compound  space group  system  theory  remark  result  experimental value
SrAlInSnO6  R3, #146  -  hybrid DFT (HSE06)  -  calculated minimum direct energy gap 3.901 eV  -
bcc platinum  -  -  GFN1-xTB (tight binding)  -  mean atomic volume 17.2 Å3/atom  Pt (Fm-3m): volume = 15.09 Å³/atom (diffraction)
BaCaNb2B8  Immm  -  PBEsol+DMFT  -  calculated E_gap 0.00 eV  -
Tl3VSe3S  R3m, #160  -  DFT (PBEsol)  -  heat of formation -0.51 eV/atom  -
LuMn2Si2  I4/mmm  -  MVS  -  calculated E_gap 0.00 eV  -
ordered Sr1.5Ca0.5NBr  Pm, #6  -  DFT (PBEsol)  -  S-wave velocity of the polycrystalline material 2.650 km s⁻¹; Debye temperature Θ_D from the average sound velocity 308.4 K  -
NaBiSTe  R3m, #160  -  DFT (PBEsol)  -  mean atomic volume 27.5 Å3/atom  -
Cs2ZrCl6  P-3m1  +1.5% uniaxial strain along [1-100]  DFT (PBEsol)  -  mean atomic volume 30.4 Å3/atom  unstrained Cs2ZrCl6 (Fm-3m): volume = 31.31 Å³/atom (diffraction)
Sb4S2TeSe3  Pm  -  r²SCAN+D3(BJ)  -  average distance from Te to its 3 nearest neighbors 2.977 Å; average distance from Se to its 3 nearest neighbors 2.790 Å  -
Sr5Sb2OTe  P4/mmm, #123  keeping the Ba5Sb2OTe lattice  DFT (r2SCAN)  -  lowest ω_opt(Γ) (< 0 if imaginary) -62.69 1/cm  -
MgBeSbH  P3m1  -  hybrid DFT (HSE06)  doubtful: it includes the strain energy of another functional's geometry  heat of formation -0.09 eV/atom  -
BiInSb2S6  R3m, #160  -  SevenNet-l3i5+D3(BJ) (machine-learned potential)  -  heat of formation -0.46 eV/atom  -
CaGeAs2  I-42d  -  hybrid DFT (HSE06)  -  mean atomic volume 25.7 Å3/atom  -
ordered Lu2Se2.5S0.5  P-1, #2  -  hybrid DFT (HSE06)  -  effective mass of electrons 0.36 mₑ  -
HfTaTi2N2  Pm, #6  -  DFT (PBEsol)  -  electrical resistivity at 300 K 38.7 μΩ-cm  -
ZrNiCuIn  F-43m, #216  -  HSEsol  -  lowest ω_opt(Γ) (< 0 if imaginary) 128.7 1/cm  -